Li4NbO4 (I4/m, tetragonal); DFT (PBEsol); V/N: 10.5 Å^3/atom
Ti2C (Fd-3m, cubic); SevenNet-0 (machine-learned potential); V/N: 13.4 Å^3/atom
BaMn2As2 (I4/mmm, tetragonal); MACE-MPA-0 (machine-learned potential) (remark: not the ground state); V/N: 20.5 Å^3/atom
Sn5Si3 (P3m1), -1.5% biaxial strain in the (0001) plane; PW91; V/N: 29.8 Å^3/atom
Li5VO5 (C2/c); PBE+U; V/N: 9.8 Å^3/atom
Zr2N2O (I4/mmm); MACE-MPA-0 (machine-learned potential); V/N: 18.3 Å^3/atom
Sn3HgSe4 (R-3m); r2SCAN meta-GGA; V/N: 26.3 Å^3/atom
WCr2B3 (Amm2, orthorhombic); DFT (PBE); V/N: 9.1 Å^3/atom
TaMoZr2Si4 (Pmmm, orthorhombic), P = 2.5 GPa; DFT (PBEsol); V/N: 15.8 Å^3/atom
BeDy3CrS7 (P6_3, hexagonal); DFT (PBE); V/N: 19.9 Å^3/atom
3C-AlN; DFT (PBE); V/N: 10.7 Å^3/atom; vs experiment: AlN (P63mc): volume 10.43 Å³/atom (diffraction)
beta-quartz GeO2 (P6222); DFT (PBE); V/N: 16.9 Å^3/atom; vs experiment: GeO2 (P42/mnm): volume 9.26 Å³/atom (diffraction)
CoB (Pnma, orthorhombic); DFT-LDA; V/N: 7.3 Å^3/atom; vs experiment: volume 7.86 Å³/atom (diffraction)
In2GaAlP4 (I-4, tetragonal); revTPSS; V/N: 23.0 Å^3/atom
BaHfTi2O7 (Imma, orthorhombic); r2SCAN+rVV10; V/N: 12.2 Å^3/atom
CuInO2 (P6_3/mmc, hexagonal); MACE-MPA-0 (machine-learned potential); V/N: 14.4 Å^3/atom; vs experiment: CuInO2 (R-3m): volume 13.60 Å³/atom (diffraction)
Mg4Zn4S5Se3 (R3m, rhombohedral); SevenNet-0 (machine-learned potential); V/N: 23.0 Å^3/atom
La2TiFeO6 (R-3, rhombohedral), +1% (0001) biaxial strain; DFT (PBEsol); V/N: 12.1 Å^3/atom
In2SeS (P21/m); MACE-MPA-0+D3(BJ) (machine-learned potential); V/N: 24.9 Å^3/atom
Ga3AlP2As2 (Pmm2, orthorhombic), uniaxially strained by +2% along [001]; DFT (PBE); V/N: 22.4 Å^3/atom
NiAg (P4/mmm); DFT-LDA; V/N: 13.1 Å^3/atom
Sr3Hf2SnO9 (P-3m1, trigonal), -0.8% (0001) biaxial strain; DFT (PBEsol); V/N: 13.5 Å^3/atom
Fe4Co3Ni (I4/mmm, tetragonal), -1.2% (100) biaxial strain; PET-OMat-S (machine-learned potential); V/N: 11.3 Å^3/atom
Si5C4Ge (R3m); rev-vdW-DF2; V/N: 12.6 Å^3/atom
GaAlBN3 (P3m1, trigonal), P = 3 GPa; PET-MAD-S 1.6 (machine-learned potential); V/N: 9.1 Å^3/atom
Ru2CoNiSi8 (Cm), -1% uniaxial strain along [001]; r2SCAN meta-GGA; V/N: 13.5 Å^3/atom
L12 TiPt3 (Pm-3m), +1.2% biaxial strain in the (001) plane; DFT (PBEsol); V/N: 15.0 Å^3/atom; vs experiment: unstrained TiPt3 (Pm-3m): volume 14.80 Å³/atom (diffraction)
PtInAl (F-43m); PET-OMAD-S (machine-learned potential); V/N: 19.5 Å^3/atom
CdMg5Sb4 (P-42m, tetragonal); SevenNet-0 (machine-learned potential); V/N: 29.7 Å^3/atom
SnSi4Ge5 (Cm, monoclinic); PET-OMat-S (machine-learned potential); V/N: 23.3 Å^3/atom
WMoO6 (Amm2), -1.5% uniaxial strain along [010]; r2SCAN meta-GGA; V/N: 14.0 Å^3/atom
CsAu3O2 (P-3m1, trigonal); MACE-MPA-0 (machine-learned potential) (remark: doubtful: it relaxed to a cell whose proportions differ from the given one's by over 8%); V/N: 29.1 Å^3/atom